Calculated properties

We ran WC on cubic Na3TeF (No. 221) (biaxially strained by -2.4% in the (001) plane) (remark: without LO-TO splitting) and found that its highest zone-center phonon is 291 cm-1.
We ran r2SCAN on monoclinic AgInSe2 (silver indium selenide) (No. 12) and found that its volume is 22.6 Å³/atom. When AgInSe2 (I-42d) is measured, the volume is 27.00 Å³/atom (diffraction).
When monoclinic ordered Ba0.5Sr0.5O4 (No. 5) is calculated with PBEsol, the longitudinal speed of sound in a polycrystal is 4.255 km/s, the transverse speed of sound in a polycrystal is 1.976 km/s and the elastic Debye temperature is 282.1 K.
We ran PET-OMat-S+D3(BJ) (machine-learned potential) on trigonal Ag2ScAlO4 (silver scandium aluminum oxide) (No. 164) (SL with (m, n) = (1, 1)) and found that its mean lattice thermal conductivity at 300 K is 18.34 W/(m K), its lattice thermal conductivity across the c axis at 300 K is 18.48 W/(m K), its lattice thermal conductivity along the c axis at 300 K is 18.07 W/(m K) and its mean lattice thermal conductivity at 300 K with a single isotope of each element is 18.47 W/(m K).
We ran r2SCAN-L on tetragonal Sr2Co2GaGe (strontium cobalt gallium germanide) (No. 99) (remark: doubtful: it relaxed to a cell whose proportions differ from the given one's by over 8%) and found that its density of states within about 0.2 eV of the Fermi level is 0.757 states/eV per atom.
We ran r2SCAN on tetragonal Sr-Hf-Pt compound SrHfPt (No. 129) and found that its density of states within about 0.2 eV of the Fermi level is 0.834 states/eV per atom, its Drude plasma energy (mean over directions) is 3.440 eV, its Drude plasma energy (in the basal plane) is 4.071 eV, its Drude plasma energy (along c) is 1.536 eV, its resistivity times mean free path, ρλ (mean over directions) is 17.75 10⁻¹⁶ Ω m² and its resistivity times mean free path, ρλ (in the basal plane) is 12.62 10⁻¹⁶ Ω m².
When tetragonal SrBe2P2 (strontium beryllium phosphide) (No. 139) is calculated with r2SCAN (remark: without LO-TO splitting), the highest zone-center phonon is 587 cm-1.
When orthorhombic Ga2Al2PN3 (No. 25) is calculated with PBEsol, the shear modulus (Hill average) is 81.78 GPa, the Young's modulus (Hill average) is 207.6 GPa, the Poisson's ratio (Hill average) is 0.269, the Vickers hardness (empirical estimate) is 12.35 GPa, the longitudinal speed of sound in a polycrystal is 7.754 km/s and the transverse speed of sound in a polycrystal is 4.356 km/s.
We ran MACE-MPA-0+D3(BJ) (machine-learned potential) on orthorhombic KLi2As (potassium lithium arsenide) (No. 59) and found that its formation energy is -0.62 eV/atom.
When tetragonal TaSiAs (No. 129) is calculated with LDA, the density of states within about 0.2 eV of the Fermi level is 0.229 states/eV per atom.
We ran HISS on hexagonal AlB2 (aluminum boride) (No. 191) and found that its density of states within about 0.2 eV of the Fermi level is 0.102 states/eV per atom.
We ran r2SCAN on monoclinic Sn2Ge2STe2Se (No. 6) and found that its hole mass (harmonic mean over directions) is 0.539 m_e.
We ran PBEsol on tetragonal Zn2SiO4 (No. 121) and found that its volume is 12.3 Å³/atom. Measurements on Zn2SiO4 (R-3) find a volume of 12.46 Å³/atom (diffraction).
When zinc blende CdSe (No. 216) (uniaxial strain ∥ [110]: -1%) is calculated with HSE06, the calculated smallest direct gap is 1.478 eV. In experiments on unstrained CdSe (sphalerite, F-43m), the band gap is 1.7 eV (300 K, direct).
When monoclinic ordered Ta0.5Nb0.5Ga (No. 6) is calculated with PBEsol, the density of states within about 0.4 eV of the Fermi level is 0.287 states/eV per atom, the highest zone-centre vibration of the computed cell is 309.0 cm⁻¹ and the energy of mixing from NbGa and TaGa in the Cmcm structure is -2.188 meV/atom.
We ran Tersoff (force field) on tetragonal ordered Ge0.25Si0.75 (No. 115) and found that its volume is 20.6 Å³/atom.